Computed values

Calculations on CaMg5Ta2O2N6 [Pc] with DFT (r2SCAN) yield a high-frequency dielectric constant ε∞ of 6.74, a wavenumber of the lowest optical phonon at the Γ point of 87 cm-1, a maximum zone-center phonon frequency with LO-TO splitting of 796 cm-1 and an average frequency ω_avg of the polar lattice vibrations of 275 cm-1.
Calculations on KMgB4 [P6/mmm, hexagonal] with phonons alone in r2SCAN, at 300 K yield a r2SCAN electron mean free path at room temperature of 10.1 nm.
Calculations on Hf3V4O16 [I-42d, tetragonal] with r2SCAN+U yield a compression modulus of 129 GPa.
With G₀W₀@r2SCAN, with spin-orbit coupling where it matters, at 300 K, we obtain for V2O5 [P4/n, tetragonal] a G0W0 electron density-of-states effective mass of 3.30 m0.
With DFT (r2SCAN), we obtain for Y3AlGeSi4 [I4_1md, tetragonal] a net spin moment of 0.00 μ_B/atom.
With Eliashberg theory (on r2SCAN's linear response, with PBEsol's spin-orbit correction), we obtain for Li2PtGe2 [I41/amd] (spin-orbit: if heavy) an isotropic Eliashberg Tc of 1.3 K, a superconducting transition temperature from anisotropic Eliashberg theory in r2SCAN, including any correction for spin-orbit coupling of 1.4 K, an EPC constant λ of 0.53, an Allen-Dynes logarithmic average frequency ωln (r2SCAN, any SOC correction included) of 13.8 meV, a Sommerfeld coefficient γ (r2SCAN, SOC-corrected where applicable) of 5.49 mJ/(mol K²) and an intrinsic London penetration depth from r²SCAN, with any correction for spin-orbit coupling of 45 nm.
Calculations on KBa6Ag3Te14 [P6_3/mcm, hexagonal] with r2SCAN+rVV10 yield a compression modulus of 36 GPa.
Calculations on InSnGeAs [Pmn2_1, orthorhombic] with hybrid DFT (HSE06) (remark: without spin-orbit coupling) yield a calculated band-gap energy of 0.13 eV.
Calculations on BeGeN2 [Pna21] with DFT (r2SCAN) yield an electronic contribution to the dielectric constant from r2SCAN of 4.92.
Calculations on Zr2MoN2 [I4/mmm, tetragonal] with DFT-PBEsol yield a net spin moment of 0.00 μ_B/atom.
Calculations on Zn4B6O13 [I-43m] (temperature: 300) with Boltzmann equation in PET-MAD, on a structure that the potential relaxed and DFT didn't yield a ratio of coherences' conductivity κC to total lattice thermal conductivity at room temperature (Boltzmann equation, machine-learned force field) of 2.10 %, a four-phonon scattering fraction for heat-carrying phonons at room temperature (BTE, MLIP) of 2.0 %, a κ-weighted median phonon MFP (MLIP, BTE, 300 K) of 171.1 nm, a lattice contribution to the a-axis thermal conductivity at room temperature (MLFF + BTE) of 28.81 W m⁻¹ K⁻¹, a κL along b at room temperature (BTE, MLIP) of 28.81 W m⁻¹ K⁻¹ and a κL along c at room temperature (MLIP-BTE) of 28.81 W m⁻¹ K⁻¹. In the lab, Zn4B6O13 (I-43m) shows a thermal conductivity of 30 W/(m K) (298 K).
Calculations on RhTa13O34 [P-1, triclinic] with r2SCAN+rVV10 yield a rigidity modulus of 82 GPa and a Young's modulus E of 207 GPa.
Calculations on stannite Ag2ZnSnS4 with DFT (r2SCAN) yield an aa component of the lattice thermal conductivity tensor at room temperature (BTE with r2SCAN force constants) of 1.58 W m⁻¹ K⁻¹, a phonon thermal conductivity along b at room temperature from r²SCAN Boltzmann transport calculations of 1.58 W m⁻¹ K⁻¹, a c-axis lattice thermal conductivity at room temperature from the Boltzmann transport equation with r2SCAN of 0.84 W m⁻¹ K⁻¹, a MFP below which phonons contribute 50% of κ_lat at room temperature (r²SCAN, BTE) of 7.4 nm, a κL (avg., isotopically pure, 300 K, r2SCAN-BTE) of 1.34 W m⁻¹ K⁻¹ and a 4ph scattering rate Γ_4ph normalised by the total rate for heat-carrying modes at room temperature (BTE with r2SCAN force constants) of 31.8 %.
Calculations on Cu3VTeS3 [R3m] with r2SCAN+rVV10 yield a net spin moment of 0.00 μ_B/atom.
Calculations on CaZnSbBr [P-3m1] with hybrid DFT (HSE06) yield a calculated band-gap energy of 1.05 eV.
Calculations on HgZnSi2As4 [I-4, tetragonal] (gap: own, wavelength: 1064, thickness: 500) with r2SCAN with independent particles and HSEsol's gap, where absorption reaches 1 per μm yield an absorption onset (α = 1 μm⁻¹) of 1.63 eV.